Computed values

Crystal & Space group & Case & Theory & Remark & Result & lab value \\
\hline
hexagonal Zn2MgS3 & P63mc & on the lattice of CdZn2S3 & r2SCAN & - & nearest-neighbor distance averaged over all atoms 2.384 Å; average Mg-site bond length (4 nearest neighbors) 2.448 Å & - \\
hexagonal Sn2CuIrMg4 & P-6m2 & - & PET-OMAD-S (machine-learned potential) & - & lowest zone-center optical phonon frequency (negative if imaginary) 59.04 1/cm & - \\
Ca4Cd4Si3Ge & I4mm & - & PET-OMat-S (machine-learned potential) & - & E_f -0.33 eV per atom & - \\
orthorhombic LiNaK2TeSe & I212121 & - & PBEsol & - & E_f -1.06 eV per atom & - \\
CdI2-type HfSe2 & - & +1.6% uniaxial strain along [1-100], other dimensions held & rVV10 & without LO-TO splitting & highest-frequency Γ mode without LO–TO splitting 202 1/cm & - \\
tetragonal AuIrHf4 & P4/mmm & - & HSEsol & - & mean atomic volume 19.2 Å3/atom & - \\
Mg2AgInSe4 & I-42m & at 1 GPa & r2SCAN & without LO-TO splitting & highest-frequency Γ mode without LO–TO splitting 288 1/cm & - \\
hexagonal Pt6MoNb & P-6m2 & - & HSE06 & - & calculated VBM–CBM gap 0.00 eV & - \\
wurtz-stannite ZnCu2SiS4 & - & +2.25% uniaxial strain along [001] & PBEsol & - & E(ε) − E(0) 4.090 meV atom⁻¹; uniaxial stress (+ tensile, − compressive) 3.312 GPa & - \\
BiS2 & C2/c & - & PBEsol & - & mean atomic volume 24.4 Å3/atom & - \\
orthorhombic Ni3Fe6SiGe2 & Imm2 & - & PET-OMat-S (machine-learned potential) & - & B_0 168 GPa & - \\
rhombohedral ordered Sn1.5Ge1.5C & R3m & - & HSE06 & - & D(E) averaged from about 0.2 eV below to about 0.2 eV above E_F 0.237 states/eV per atom & - \\
tetragonal Os2YP2 & I4/mmm & - & PET-OMat-S (machine-learned potential) & - & elastic stiffness constant C44 83.71 GPa; ν_H 0.250; polycrystalline longitudinal sound velocity 5.247 km s⁻¹; transverse elastic wave velocity in the polycrystal 3.028 km s⁻¹; Debye characteristic temperature from elastic data 397.3 K & - \\
tetragonal Ag2FePd3 & P4/mmm & - & HSEsol & - & calculated VBM–CBM gap 0.00 eV & - \\
tetragonal Ru2LaGe2 & I4/mmm & - & PBEsol & - & crystallographic density D_x 8.813 g/cc; nearest-neighbor distance averaged over all atoms 2.603 Å; cell parameter a 4.270 Å; length of lattice vector c 10.05 Å; average Ru-site bond length (4 nearest neighbors) 2.430 Å & a = 4.288, c = 10.133 Å (CeAl2Ga2 type) \\
α-Si3N4 & P31c & +6.75% shear strain between [0001] and [11-20] & evGW@r2SCAN & - & calculated lowest direct band-gap energy E_dir 6.710 eV & unstrained Si3N4 (P31c): optical gap 5.6 eV (powder, diffuse reflectance edge) \\